With PBE0, we obtain for wurtzite CdTe (space group P63mc) a calculated smallest direct gap of 2.152 eV. Experimentally, CdTe (P63mc) has a band gap of 1.47 eV (film, UV-Vis absorption).
With GW (G0W0 from PBE), we obtain for MgZnO$_2$ (space group P$\bar{6}$m2) (+2% (0001) biaxial strain, out-of-plane dimension fixed) a calculated smallest direct gap of 3.587 eV. As measured, MgZnO2 (alloy, P63mc) has a band gap of 4.5 eV (film).